Crystal	Symmetry	System	experiment	Theory	Remark	Bulk modulus [GPa]
MgCu$_{2}$Se$_{2}$	No. 115	-	-	PET-MAD-S 1.6 (machine-learned potential)	-	65
Ga2TeSe	Cm	-	-	PET-OMat-S+D3(BJ) (machine-learned potential)	-	27
Sb	No. 166	started as P21/m	Sb (trigonal, R-3m): bulk modulus 42 GPa	PBE+D3(BJ)	-	63
AgCuAl$_{2}$	No. 8	-	-	EAM (force field)	doubtful: it relaxed to a cell whose proportions differ from the given one's by over 8%	120
Ga3P2As	I-4m2	-	-	MACE-MPA-0 (machine-learned potential)	-	78
Fe3CoPt2	P3m1	-	-	EAM (force field)	-	173
W$_{2}$MoSe$_{9}$	No. 65	-	-	PET-OMAD-S (machine-learned potential)	-	61
ScN	No. 186	on the lattice of InN	ScN (Fm-3m): bulk modulus 221 GPa (powder, synchrotron XRD in a diamond anvil cell to 53.9 GPa)	r2SCAN meta-GGA	-	106
ordered Ta$_{0.25}$Nb$_{0.75}$Co$_{2}$	No. 160	-	-	PET-OMat-S (machine-learned potential)	-	207
Al$_{2}$NbSbO$_{8}$	No. 8	-	-	DFT (PBEsol)	-	178
SrAl$_{2}$ZrO$_{6}$	No. 123	-	-	MACE-MPA-0+D3(BJ) (machine-learned potential)	-	195
InBNP	No. 187	-	-	PBE+D3	-	65